Compound	Space group	Case	experiment	Functional	Remark	Result
double half-Heusler Ti2Ni2InSb	-	-	-	vdW-DF3-opt2	-	volume 17.1 Å³ per atom
Hf3Co2In3	P-62m	-	-	BLYP	-	density of states within about 0.2 eV of the Fermi level 0.502 states/eV per atom
LiAl2BiO6	R3	-	-	DFT-PBEsol	-	mean electron mass 0.36 electron masses
CdGeP2 chalcopyrite	-	+0.5% biaxial strain parallel to (001)	-	DFT-r2SCAN	without LO-TO splitting	top optical phonon 381 cm⁻¹
Ga2Al2BAs5	R3m	-	-	DFT-PBEsol	-	bulk modulus 77 GPa
MgAl2O4 spinel	Fd-3m	-2% biaxial strain in the (110) plane	unstrained MgAl2O4 (Fd-3m): volume 9.42 Å³/atom (diffraction)	DFT-PBEsol	-	volume 9.3 Å³ per atom
MgAgSn2	P4/mmm	-	-	PET-OMAD-S (machine-learned potential)	-	energy of formation -0.07 eV per atom
Na3BiS4	I-42m	-	-	DFT-HSE06	-	volume 29.9 Å³ per atom
PtLi2Cu4	I4/mmm	-	-	DFT-HSE06	-	volume 14.0 Å³ per atom
K2Sn2PSb	P3m1	with the lattice vectors of Rb2Sn2PSb	-	DFT-r2SCAN	-	calculated band gap 0.31 eV
LiO	C2/m	-	LiO (P63/mmc): optical gap 3.0 eV (powder, 295 K, UV/Vis diffuse reflectance)	PBE0-1/3	-	calculated band gap 6.63 eV
L12 FePd3	Pm-3m	-	saturation moment per atom 1.09 μB (experimental moment per formula unit)	DFT-PBEsol	-	net moment 1.07 μB per atom
CoSn2	Fm-3m	+1% equibiaxial strain in (001), other strain components zero	-	DFT-r2SCAN	without LO-TO splitting	top optical phonon 176 cm⁻¹
Mg2Zn2S3Se	Cmm2	-	-	DFT-HSE06	-	highest zone-centre vibration of the computed cell 343.2 cm⁻¹
Ba2TlSbO6	I4/m	-	-	DFT-r2SCAN	-	volume 14.9 Å³ per atom
SrHfPt	P4/nmm	-	-	HSE12s	-	calculated band gap 0.00 eV
BeZnSTe	R3m	-0.8% [0001] uniaxial strain	-	DFT-PBEsol	-	volume 20.8 Å³ per atom
L21 MgNi2Sb	-	-	-	DFT-r2SCAN	-	calculated band gap 0.00 eV
AgAuCuSbTe4	P222	-	-	DFT-r2SCAN	-	lowest optical phonon at the zone centre (negative if imaginary) 28.66 cm⁻¹
Cd4SSeTe2	P-42m	under +6.75% shear between [001] and [100]	-	PET-OMAD-S+D3(BJ) (machine-learned potential)	-	energy relative to the unstrained cell 7.498 meV/atom; shear stress 1.238 GPa
ZrTiPt2Si2	P-4m2	-3% biaxial strain parallel to (001)	-	DFT-r2SCAN	-	lowest optical phonon at the zone centre (negative if imaginary) 105.5 cm⁻¹
CsRbLi2Se2	P4mm	-	-	DFT-HSE06	-	bulk modulus 19 GPa
AgAl3	Cmcm	-	-	DFT-r2SCAN	-	electron-phonon coupling constant λ 0.510; electrons' mean free path at 300 K 11.95 nm
Al3Si	Pm-3m	with the lattice vectors of Al3Ge	-	vdW-DF2	doubtful	density of states within about 0.2 eV of the Fermi level 0.459 states/eV per atom; mean Fermi velocity 9.178 10⁵ m/s
NaTlS2	P-6m2	-	-	DFT-HSE06	doubtful: it includes the strain energy of another functional's geometry	energy of formation -0.56 eV per atom
NaAuPbSe2	P2/c	-	-	DFT-r2SCAN	-	static permittivity 17.4
Ti3Zn2Ga	P4/mmm	+1.5% equibiaxial strain in (001), other strain components zero	-	AM05	-	calculated band gap 0.00 eV
WCu4	I4/mmm	-	-	DFT-r2SCAN	-	resistivity times mean free path, ρλ (along c) 18.37 10⁻¹⁶ Ω m²
PbCd3SeTe3	Pmm2	-	-	PET-MAD-S 1.6 (machine-learned potential)	-	lowest optical phonon at the zone centre (negative if imaginary) 23.08 cm⁻¹
BaBeSbH	P3m1	-	-	PET-OMAD-S (machine-learned potential)	-	energy of formation -0.64 eV per atom
CaYCuSi	F-43m	-	-	DFT-HSE06	-	calculated band gap 0.00 eV
K2Ti2F4BrCl3	I4mm	-	-	SevenNet-0 (machine-learned potential)	-	energy of formation -2.51 eV per atom